Calculated properties

La4Rh3 [No. 220], (110) in-plane biaxial strain of +1% by r²SCAN -> volume 26.1 Å³/atom; vs lab value: unstrained La4Rh3 (I-43d): volume 25.70 Å³/atom (diffraction)
α-salt of tartar by mBJ -> conduction-band effective mass 0.68 m₀
Na4SeSO8 [No. 22] by r²SCAN+D3(BJ) -> volume 12.9 Å³/atom
Cd8Se5Te3 [No. 156], (0001) in-plane biaxial strain of -1% by PET-OMat-S (machine-learned potential) -> volume 31.9 Å³/atom
half-Heusler LuPtBi [F-43m] by LAK -> min. optical phonon freq. at Γ (imag. as negative) 108.0 cm^-1
SnSSe [R3m], on the lattice of WSSe by PBE -> density of states within about 0.2 eV of the Fermi energy 0.575 states/eV per atom, avg. Fermi velocity v_F 7.370 10⁵ m/s
NaFeNb2O6 [No. 123] by PBE -> density 4.782 g/cm^3, mean NN distance 2.145 angstrom, a-axis lattice constant 3.972 angstrom, cell length c 7.939 angstrom, average nearest-neighbor distance at the 12-coordinate Fe site 2.783 angstrom
BaCeO2F2 [No. 160], (10-10) in-plane biaxial strain of -1% by PET-OMat-S (machine-learned potential) -> strain energy 0.904 meV per atom, ⟨σ_∥⟩ (tension positive) -0.852 GPa